Calculated properties

We ran rigid-ion Morse (force field) on zirconium(IV) oxide (P42/nmc) (remark: doubtful) and found that its average volume per atom is 11.0 Å3/atom. In the lab, it shows a volume of 11.16 Å³/atom (diffraction).